Computed values

Mg<sub>5</sub>S<sub>4</sub>Te (I-4m2), +2.25% biaxial strain in the (001) plane | mBEEF | volume per atom 25 Å³/atom
VCrNi8 (P4/m) | BEEF-vdW | volume per atom 11 Å³/atom
RbMgBi (P4/nmm), -1.5% biaxial strain in the (110) plane | DFT (PBEsol) | volume per atom 34 Å³/atom
Mg<sub>3</sub>RuGa<sub>3</sub>Ge<sub>2</sub> (P-62m) | rVV10 | volume per atom 18 Å³/atom
Ta<sub>2</sub>ZrCN<sub>2</sub> (P3m1) | PET-MAD-S 1.6 (machine-learned potential) | volume per atom 11 Å³/atom
CuAu-type NbIr | PET-OMAD-S (machine-learned potential) | volume per atom 16 Å³/atom [measured: volume = 15.65 Å³/atom (diffraction)]
BeCu<sub>2</sub>Cl<sub>4</sub> (I-42m), at 8 GPa | GFN1-xTB (tight binding) (remark: doubtful: it relaxed to a cell whose proportions differ from the given one's by over 8%) | volume per atom 17 Å³/atom
Hf<sub>3</sub>Si<sub>2</sub> (P4/mbm), +0.5% biaxial strain in the (001) plane | PET-OMat-S (machine-learned potential) | volume per atom 18 Å³/atom
NaCaAsO<sub>4</sub> (I-4) | r2SCAN meta-GGA | volume per atom 17 Å³/atom [measured: NaCaAsO4 (Pnma): volume = 14.32 Å³/atom (173 K, diffraction)]
ZrS<sub>2</sub> (zirconium(IV) sulfide) (R-3m), +1% biaxial strain in the (0001) plane | rVV10 | volume per atom 24 Å³/atom
K3LiO2 (Ibam) | HSE06 hybrid DFT | volume per atom 20 Å³/atom
ScAlN<sub>2</sub> (P-4m2), at 4.5 GPa | DFT (PBEsol) | volume per atom 12 Å³/atom
Nb<sub>2</sub>CuCS<sub>2</sub> (P3m1), at 7.5 GPa | SevenNet-0 (machine-learned potential) | volume per atom 14 Å³/atom
Mo2GaC (R3m) | optPBE-vdW | volume per atom 13 Å³/atom
Hf<sub>4</sub>Au<sub>4</sub>In<sub>3</sub>Ga (P-43m) | HSE12 | volume per atom 22 Å³/atom
wurtzite zinc telluride, +0.75% uniaxial strain along [11-20] | Stillinger-Weber (force field) | volume per atom 28 Å³/atom [measured: unstrained ZnTe (P63mc): volume = 27.59 Å³/atom (diffraction)]
Hf2ZrN (Cmmm), +1.2% uniaxial strain along [010] | r2SCAN meta-GGA | volume per atom 18 Å³/atom
AuPt<sub>3</sub> (Pmmm) | r2SCAN meta-GGA | volume per atom 16 Å³/atom
Be<sub>2</sub>Zn<sub>2</sub>TeSe<sub>3</sub> (Pm), +2% biaxial strain in the (100) plane | r2SCAN+SOC | volume per atom 22 Å³/atom
MnAlSn (Pnma), -0.8% biaxial strain in the (001) plane | DFT (PBEsol) | volume per atom 15 Å³/atom
Ga3AlAsSb3 (Pmm2) | vdW-DF3-opt2 | volume per atom 28 Å³/atom
W<sub>5</sub>Ta<sub>4</sub> (C2/m) | DFT (PBEsol) | volume per atom 16 Å³/atom
Sr<sub>2</sub>PdPtAg<sub>2</sub>Ge<sub>4</sub> (C222) | HSE06 hybrid DFT | volume per atom 21 Å³/atom
Ag<sub>2</sub>HgGeS<sub>2</sub>Te<sub>2</sub> (Fmm2) | HSE06 hybrid DFT | volume per atom 28 Å³/atom
HfTiSi (I4/mmm) | r2SCAN meta-GGA | volume per atom 17 Å³/atom
ZrVBr<sub>6</sub> (P-31m) | r2SCAN+D3(BJ) | volume per atom 30 Å³/atom
CsLiAg<sub>2</sub>Te<sub>2</sub> (P-3m1) | DFT-LDA | volume per atom 27 Å³/atom
WRuIr<sub>2</sub> (I-4m2) | DFT (PBEsol) | volume per atom 14 Å³/atom
TlPbGaH<sub>6</sub> (P3m1) | MS2 | volume per atom 14 Å³/atom
Ba2CuAu (R3m) | HSE06 hybrid DFT | volume per atom 39 Å³/atom
K2TlAsCl6 (R3), +1.6% biaxial strain in the (11-20) plane | DFT (PBEsol) | volume per atom 31 Å³/atom
AlGa3O4 (C2) | HSE06 hybrid DFT | volume per atom 13 Å³/atom